Simulation summary

PdPtTe2 (R3m), neutral Pt-on-Te antisite (next to 3 Pd), 28-atom cell / DFT-LDA / density of states within about 0.4 eV of the Fermi level 0.516 states/eV per atom
S6SnTa3 (P63/mcm), V_Ta[0] center (site 2 of 2), 40-atom supercell, elemental reference states / vdW-DF2 (remark: doubtful: it includes the strain energy of another functional's geometry) / formation energy 3.47 eV
SeTeZn2 (P-4m2) / r2SCANh / computed band gap 2.12 eV [experiment: ZnSe0.5Te0.5 (alloy, F-43m): band gap = 2.3 eV]
Br2CuLi (P-4m2), sheet, 4L / rSCAN / electron affinity 3.32 eV
PtO (P42/mmc) / DFT (PBEsol) / volume 12.7 Å³/atom [experiment: volume = 12.34 Å³/atom (diffraction)]
A15 GaMo3 / DFT (PBE) / density of states within about 0.4 eV of the Fermi level 0.461 states/eV per atom
ε-Ag3Sn(100) surface, 9.6 Å thin film / DFT (PBEsol) (remark: doubtful) / work function 4.55 eV
B4Ga2InN8Sc (C2) / PET-OMat-S (machine-learned potential) / volume 9.0 Å³/atom
Sn2V(010) surface (Fddd), 7.1 Å thin film / r2SCAN meta-GGA / surface energy 1.11 J/m2
ScGeBi3Te7 (P3m1), neutral Bi vacancy (site 2 of 3), 36-atom cell, from the pure elements / rev-vdW-DF2 (remark: doubtful) / formation energy 1.89 eV
Al4SSe3 (P3m1), Sn_Al center (site 2 of 4), 1/16 substitution / r2SCAN+D3(BJ) / substitution energy 1.89 eV
LaO6Sc2Y(010) surface (Cm), 3.5 Å thin film / DFT-LDA / electron affinity 2.71 eV
AsGa3PSb (P3m1), V_Ga[0] center (next to 3 As and 1 Sb), 24-site supercell / DFT (PBE) (remark: doubtful) / net spin moment of the cell 0.177 μB / largest spin moment on one atom 0.016 μB
hexagonal potassium antimonide(0001) surface, 21.4 Å thin film / PET-OMat-S (machine-learned potential) / surface energy 0.17 J/m2
AgAuCuSn(11-20) surface (P3m1), 8.4 Å thin film / PBE+D3 (remark: doubtful: the k-mesh, or the interpolation on it, may be too coarse) / density of states within about 0.2 eV of the Fermi level 0.325 states/eV per atom
CdHgSr2 (Fm-3m) / SCAN / density of states within about 0.4 eV of the Fermi level 0.651 states/eV per atom